Computed values

monoclinic OsRbCsO₂F₄ (space group Cm), +3% (001) biaxial strain, out-of-plane dimension fixed | hybrid DFT (HSE06) | calculated band gap 3.2 eV
tetragonal Sn₅S₄Se (space group I4/mmm), at the lattice parameters of Pb₅S₄Se | hybrid DFT (HSE06) | calculated smallest direct gap 0.241 eV; vs observed: SnS0.8Se0.2 (alloy, orthorhombic, Pnma): smallest direct gap 1.2 eV (film, UV-Vis transmission)
tetragonal InPt₂TiSr (space group I-4m2) | hybrid DFT (HSE06) | formation energy -0.8 eV per atom
ZrPd3Si2 (space group P6/mmm) | DFT (PBEsol) | volume 16 Å³ per atom